We ran HSE06, corrected for spin-orbit coupling on vacancy-ordered double perovskite Rb2TeBr6 in Fm-3m and found that its computed E_gap is 2.57 eV. As measured, Rb2TeBr6 (Fm-3m) has an optical gap of 2.07 eV (powder, UV-visible absorption edge).

When rock-salt BaTe in Fm-3m (r2SCAN+rVV10 optimized structure) is calculated with evGW0, the computed E_gap is 3.20 eV.